Computed values

compound; space group; case; method; remark; result; lab value
ScZr3N4; Cmmm; spin-orbit: if heavy; r²SCAN; -; resistivity at 300 K of a square wire 8 nm wide in r2SCAN, with any correction for spin-orbit coupling 24.3 μΩ cm; -
Cd2Zn2TeSe3; C2; -; r²SCAN's bands fitted to HSE06's (with spin-orbit coupling); -; band gap of the bands used, in HSE06 with spin-orbit coupling 1.63 eV; -
Ag3In2(01-11) surface; P-3m1; -; r²SCAN; -; surface energy 0.78 J/m2; -
pseudobrookite-type magnesium dititanate; -; -; phonons at Γ and the response to a field (r²SCAN+U); -; "static permittivity, as AMSET was given it 21.2; polar phonon's effective energy 84 meV"; -
K2S5; P212121; -; r²SCAN+rVV10; -; energy of formation -0.72 eV/atom; formation enthalpy -469 kJ/mol, or -0.694 eV per atom (at 298 K, from a table of recommended values)
Y3Te4; R3m; -; r²SCAN; -; "width of the hyperbolic range of photon energy 0.46 eV; chroma C* 10; lightness L* 61; redness a* 1; yellowness b* -10; least plasma energy over polarisations 0.19 eV"; -
Y3WO7; C222_1; -; r²SCAN; the magnetic order is undecided; net moment 0.09 μB/atom; -
MgZnSe2; P-4m2; -; G0W0 with spin-orbit coupling; -; theoretical band gap 3.39 eV; -
GeAs4O12; Pbcn; -; PBE0; -; band gap by PBE0 5.17 eV; -
Ac2GeO5(102) surface; Pnma; -; r²SCAN; -; surface energy 0.96 J/m2; -
CsK2SnTe3; P2_1/c; -; HSE06; -; theoretical least direct gap 1.87 eV; -
Nb8Fe; I4/mmm; -; r²SCAN; -; "density 8.53 g/cm³; energy above competing phases 32 meV/atom; cohesive energy 6.21 eV/atom; states at Fermi level 1.01 per eV per atom"; -
double perovskite Sr2MgOsO6; -; -; HSE06; -; "theoretical least direct gap 0.90 eV; density 6.61 g/cm³; energy above competing phases -40 meV/atom"; -
defect chalcopyrite cadmium indium selenide; I-4; -; r²SCAN+rVV10; -; bulk modulus 33 GPa; -
AgCuCdSiTe4; I-4; temperature: 300; Boltzmann equation in PBEsol; -; "mean lattice thermal conductivity at 300 K by the Boltzmann equation in PBEsol 2.45 W/(m K); lattice thermal conductivity in its worst direction at 300 K by the Boltzmann equation in PBEsol 2.22 W/(m K); ratio of the best direction's lattice thermal conductivity to the worst's at 300 K by the Boltzmann equation in PBEsol 1.16; mean width of the phonons, as a share of their frequency, at 300 K by the Boltzmann equation in PBEsol 2.65 %; share of the lattice thermal conductivity that is tunnelling between modes at 300 K by the Boltzmann equation in PBEsol 3.09 %"; -
Hf2Ti2C3; C2/m; -; r²SCAN; -; phonon-limited resistivity at 300 K 20.6 μΩ cm; -